Computed values

formula, space group, case, functional, remark, result, experimental value
tantalum indium oxide (TaInO2), "P-6m2, #187", -, DFT (PBE), -, electronic density of states near the Fermi level (within about 0.2 eV) 0.349 states/eV per atom; GH 54.04 GPa; VRH Young's modulus 136.8 GPa; elastic constant C11 269.5 GPa; elastic constant C12 110.7 GPa; elastic constant C13 -8.14 GPa, -
titanium osmium phosphide (TiOsP), "P-62m, #189", -, r2SCAN meta-GGA, -, electronic density of states near the Fermi level (within about 0.2 eV) 0.669 states/eV per atom, -
SeO2, "Pmc21, #26", +2% (001) biaxial strain, HSE06@PBE, "doubtful: the step to a band edge, which was taken from another method's bands, may not hold here", calculated minimum direct band gap 5.029 eV, -
intermetallic NbV, "Pm-3m, #221", cell parameters taken from NbW, DFT (PBE), -, average nearest-neighbour interatomic distance 2.807 Å; avg. NN distance at the V site (8 neighbors) 2.807 Å, -
scandium thallium sulfide (ScTlS2), "P63/mmc, #194", +2.4% (10-10) biaxial strain, DFT (PBE), -, c-axis length 15.37 Å; crystal density 5.353 g/cm3; average nearest-neighbour interatomic distance 2.765 Å; d_min(Tl–first shell) 3.249 Å; maximum distance from Tl to its first-shell neighbors 3.284 Å; lattice strain Δd/d0 of the (10-10) planes -1.460 %, "unstrained ScTlS2 (P63/mmc): a = 3.761, c = 14.942 Å (powder)"
zirconium platinum selenide (ZrPtSe4), "P2/m, #10", -, PBE+D3(BJ), -, volume per atom 22.2 A^3/atom, -
CaCu5-type LaCo5, -, +1% (0001) biaxial strain, DFT (PBE), -, volume per atom 14.6 A^3/atom, unstrained LaCo5 (P6/mmm): volume = 14.96 Å³/atom (diffraction)
Pt3NiGeSi3, Pm, -, optB88-vdW, -, volume per atom 15.3 A^3/atom, -
Bi3SbTe6, "R3m, #160", -, PBE+D3(BJ), -, cell length a 4.358 Å; c-axis length 60.32 Å; crystal density 7.603 g/cm3; average nearest-neighbour interatomic distance 3.084 Å, -
zinc-blende Sn0.5Ge0.5, -, -, r2SCAN meta-GGA, -, volume per atom 28.6 A^3/atom, -
ordered Sn0.5Si0.5O2, "P21, #4", [100] axis strained uniaxially by +3.6%, MACE-MPA-0 (machine-learned potential), -, volume per atom 16.1 A^3/atom, -
beta′-AgZn, "Pm-3m, #221", -, DFT-LDA, -, volume per atom 14.5 A^3/atom, volume = 15.72 Å³/atom (diffraction)